Computed values

## Y3Pd4 (space group R-3), nickel substitutional on palladium (site 2 of 3), substitution level 1/16
DFT (r2SCAN) results
energy of substitution: 1.26 eV

## B1 lithium chloride (001), 12.7 Å thick layer
DFT (PBE) results
calculated E_g^dir: 6.077 eV
observed: bulk LiCl (NaCl structure, Fm-3m): band gap 9.4 eV

## GaTeCl, tin substitutional on gallium in a sheet, substitution level 1/12
DFT (r2SCAN) results
net spin magnetisation per cell: 1 μ_B
largest atomic spin magnetic moment: 0.156 μ_B

## beta-Pd2As (10-10), 17.3 Å thick layer
DFT (r2SCAN) results
surface energy γ: 0.87 J/m2

## MoOS (space group Cmmm)
MACE-MPA-0 (machine-learned potential) results
remark: doubtful: it relaxed to a cell whose proportions differ from the given one's by over 8%
volume per atom: 16.5 Å³ per atom

## Al4As3P (space group P-43m)
LAK results
volume per atom: 22.8 Å³ per atom

## Ti2Ag (space group I4/mmm)
EAM (force field) results
volume per atom: 17.9 Å³ per atom

## SnS2 (tin disulfide) (space group Fd-3m)
HSE06@PBE results
calculated electronic band gap: 2.02 eV
observed: SnS2 (P-3m1): band gap 2.29 eV (300 K, piezoreflectance)

## MnCo (11-20) (space group P-6m2), 4.9 Å thick layer
DFT (PBEsol) results
remark: doubtful
net magnetic moment μ: 0.74 μ_B/atom

## Sn3S2Se4 (space group P3m1), bismuth substitutional on tin (site 2 of 3), substitution level 1/12
DFT (r2SCAN) results
remark: doubtful: it includes the strain energy of another functional's geometry
energy of substitution: 1.10 eV

## Ni2GeSi, (001) film, about 12 Å thick (on the ordered crystal's own axes), with Hf for the outermost Ge
DFT (PBEsol) results
work function Φ: 3.45 eV

## SnSiGe2 (space group P-4m2), gallium substitutional on tin, 25% Ga substitution
DFT (PBEsol) results
calculated occupied-unoccupied gap: 0.000 eV

## CsCl-type FeCo
DFT (PBEsol) results
net magnetic moment μ: 2.24 μ_B/atom
observed: saturation moment per atom 2.5 μB (ordered CsCl type, 298 K, atomically ordered, approximate value)

## ZnGeAs2 (zinc germanium arsenide) (space group R3m), neutral arsenic on the germanium site, 28-atom supercell
DFT (PBEsol) results
average outward movement of the atoms coordinating the defect site: 0.064 angstrom
largest atomic shift in the host crystal: 0.100 angstrom

## SnGeBr2I2 (space group P2/m), bismuth substitutional on tin, substitution level 1/4
rVV10 results
calculated maximum gap around the Fermi energy: 1.261 eV
calculated occupied-unoccupied gap: 0.000 eV

## CdTaVO6 (010) (space group Cm), 7.4 Å thick layer
DFT (PBEsol) results
calculated E_g^dir: 2.399 eV